First-principles data

formula, symmetry, case, theory, remark, result, expt.
orthorhombic ordered YSb0.2P0.8, No. 71, +2.25% shear strain between [010] and [001], OFR2, -, density of states within about 0.2 eV of the Fermi level 0.113 states/eV per atom, -
tetragonal K2CdO2, No. 139, -, hybrid DFT (HSE06), -, theoretical smallest direct gap 2.978 eV, -
galena (lead sulfide), -, -, DFT-PBEsol, without LO-TO splitting, highest zone-center phonon frequency 62 cm⁻¹, "highest zone-centre phonon 65.04 cm⁻¹ (300 K, zone-centre TO phonon)"
rhombohedral ordered Ga0.25Al0.75N, No. 160, +1% biaxial strain in the (0001) plane, DFT (r2SCAN), -, theoretical band gap 3.59 eV, "Ga0.25Al0.75N (alloy, wurtzite, P63mc): band gap 5.25 eV (film, 300 K, deep-UV photoluminescence)"
monoclinic Fr2Na3Br2Cl3, No. 8, -, DFT-PBEsol, -, mean electron effective mass 0.34 electron masses, -
tetragonal Sc2Ag3, No. 139, -, DFT (LDA), -, density of states within about 0.4 eV of the Fermi level 0.731 states/eV per atom, -
HfRhAu2, P4/mmm, -, HISS, -, lowest optical phonon at the zone centre (negative if imaginary) 72.69 cm⁻¹, -
hexagonal YZn2, No. 189, -, DFT-PBEsol, -, resistivity at 300 K 58.3 μΩ cm, -